Simulation summary

Crystal	Space group	expt.	Method	Result
C₁₂H₂₁BrO₃	P-1, no. 2	-	r²SCAN+rVV10	hull distance 113 meV atom⁻¹; cohesive energy 4.40 eV per atom; density ρ 1.56 g cm⁻³
BaScPuO6	P-31c	-	r²SCAN	saturation magnetization 0.078 T
CsCaBi	P4/nmm, no. 129	-	r²SCAN+rVV10 shifted to the HSE06 gap	n∞ 2.61; high-frequency dielectric constant 6.82; refractive index at a wavelength of 589 nm 3.31; Δn (long-wavelength limit) 0.005; Δn at 589 nm 0.121; lowest photon energy with direct absorption coefficient α_dir ≥ 1 μm⁻¹ 1.85 eV
NbCo₂B₂	P2₁/m, no. 11	-	r²SCAN	average Bader volume of Nb 11.8 Å³; average Bader volume of Co 10.3 Å³; average Bader volume of B 7.9 Å³
RbNp(PO4)2	C2/m	-	r²SCAN	electron effective mass along [010] 5.6 m_0; me* at 2° from a 28 m_0
NiICl4	C2/c	-	r²SCAN+U+rVV10	net magnetic moment μ 0.17 μB per atom
ScMnNiP₂	I-4m2, no. 119	-	r²SCAN	C11 233 GPa; C12 75.0 GPa; C13 93.1 GPa; C33 216 GPa; C44 53.3 GPa; C66 69.8 GPa
Ba₂SrTi₂O₇	I4/mmm, no. 139	-	r²SCAN shifted to the HSE06 gap	ordinary index no at 589 nm (E ⊥ c) 2.22; n (E ∥ c, λ = 589 nm) 2.26
Cs₂Li₂CoO₄	P-1, no. 2	-	HSE	calculated bandgap 3.25 eV
TbCoSi2	Cmcm	volume = 16.33 Å³/atom (diffraction)	r²SCAN	volume per atom 16.1 Å³/atom
MgAl₂O₄	P3m1, no. 156	MgAl2O4 (Fd-3m): Debye temperature = 863 K (298 K, from elastic constants); MgAl2O4 (spinel, Fd-3m): longitudinal speed of sound = 9.956 km/s (single crystal, 298 K, natural ordered spinel, isotropic average from single-crystal elastic constants, resonant ultrasound), transverse speed of sound = 5.68 km/s (mean value for mineral)	r²SCAN	B/G ratio 1.79; longitudinal acoustic velocity 9.84 km s⁻¹; shear-wave speed cs 5.57 km s⁻¹; Debye sound velocity vD 6.19 km s⁻¹; characteristic Debye temperature Θ 873 K; glass limit of κ_lat 2.6 W m-1 K-1
Rb₃AmF₈	I4/mmm, no. 139	-	r²SCAN shifted to the HSE06 gap	calculated absorption onset relative to the band gap 0.68 eV; lowest photon energy with direct absorption coefficient α_dir ≥ 10 μm⁻¹ 3.42 eV; direct contribution to the absorption coefficient at 589 nm 0.00 per μm; ideal PCE at 0.5 μm absorber thickness (direct transitions only) 2.9 %
SrAtF	P4/nmm, no. 129	-	r²SCAN+rVV10	electron effective mass m* 0.26 m_0
Pd₃Te₂	Ibam, no. 72	-	r²SCAN	real part of the dielectric constant at a wavelength of 633 nm -6.2; absorptive part ε2 of the complex permittivity for 633 nm light 14
LaZnSbO	R-3m	-	r²SCAN	n(Sb 5s) per atom summed over filled states 1.7; centre of gravity of the occupied Sb 5s states with respect to the top of the valence band -9.80 eV; n(Sb 5p) per atom summed over filled states 4.4; centre of gravity of the occupied Sb 5p states with respect to the top of the valence band -2.85 eV; n(O 2p) per atom summed over filled states 4.8; centre of gravity of the occupied O 2p states with respect to the top of the valence band -4.55 eV
BaZrO₃	R-3c, no. 167	BaZrO3 (perovskite, Pm-3m): band gap = 5.0 eV (powder, optical spectroscopy)	HSE	calculated bandgap 4.70 eV
alpha′H-Ca₂SiO₄	Pnma, no. 62	-	r²SCAN shifted to the HSE06 gap	lowest photon energy with direct absorption coefficient α_dir ≥ 1 μm⁻¹ 6.71 eV; calculated absorption onset relative to the band gap 0.52 eV; lowest photon energy with direct absorption coefficient α_dir ≥ 10 μm⁻¹ 7.41 eV; direct contribution to the absorption coefficient at 589 nm 0.00 per μm; ideal PCE at 0.5 μm absorber thickness (direct transitions only) 0.0 %
Na₈I₃Br₄	C2/m, no. 12	-	r²SCAN+rVV10	total spin magnetic moment with spin-orbit coupling 0.96 μB per formula unit
Cs₃VO(CO₃)(O₂)₂	Cm, no. 8	-	r²SCAN + SOC	spin splitting of the valence band 6 meV; spin splitting ΔCB 0.00 meV
Tm15S22	C2/m	-	r²SCAN	average Bader volume of Tm 14.4 Å³; average Bader volume of S 27.5 Å³
Cu8Au3	C2/m	-	r²SCAN	imaginary part of the dielectric constant due to interband transitions at 0.5 eV 56; imaginary part of the dielectric constant due to interband transitions at 0.75 eV 17; imaginary part of the dielectric constant due to interband transitions at 1 eV 6.5; imaginary part of the dielectric constant due to interband transitions at 1.25 eV 3.4; imaginary part of the dielectric constant due to interband transitions at 1.5 eV 2.2; imaginary part of the dielectric constant due to interband transitions at 2 eV 8.7
BaAg2MnBr8	P-1	-	r²SCAN+U+rVV10 shifted to the HSE06 gap	n∞ 2.79; high-frequency dielectric constant 7.79; refractive index at a wavelength of 589 nm 1.84; Δn (long-wavelength limit) 1.555; Δn at 589 nm 1.471; lowest photon energy with direct absorption coefficient α_dir ≥ 1 μm⁻¹ 1.04 eV
MgCd2ZnTe4	I-4	-	r²SCAN + SOC	energy separation between the VBM and the split-off band 0.84 eV; spin splitting of the valence band 0.00 meV; spin splitting ΔCB 0.00 meV
SrLaCuSe3	Pnma	-	r²SCAN+rVV10	volume per atom 25.9 Å³/atom
Ta₄CoNi	I422, no. 97	-	r²SCAN	C11 346 GPa; C12 213 GPa; C13 147 GPa; C33 406 GPa; C44 88.7 GPa; C66 45.1 GPa
K2Li2NpS4	C2/m	-	r²SCAN	distance between the nearest lithium and sulfur atoms 2.41 Å; distance between the nearest neptunium and sulfur atoms 2.71 Å; distance between the nearest potassium and sulfur atoms 3.28 Å
Y₃CrGa₃Ge₂	P-62m, no. 189	-	r²SCAN	maximum ρλ over the transport axes 43.1 ×10⁻¹⁶ Ω m²
K₃Y₃ThTe₈	R-3m, no. 166	-	r²SCAN+rVV10	average Bader volume of K 22.6 Å³; average Bader volume of Y 16.5 Å³; average Bader volume of Th 23.9 Å³; average Bader volume of Te 51.5 Å³
Nb₁₄RuPd	Cmmm, no. 65	-	r²SCAN	L* 84; a* (CIELAB colour) 0.00; yellowness (b*) 5; CIELAB chroma 5
LaMn₂AsN₂	P2₁/m, no. 11	-	r²SCAN	volume per atom 15.6 Å³/atom
Ba₂Pd₆InSi	R-3m, no. 166	-	r²SCAN	main component Vzz of the EFG tensor at Si 5.16 ×10²¹ V/m²; ηQ(Si) 0.00
CaPt₄Au	F-43m, no. 216	-	r²SCAN	bulk modulus 168 GPa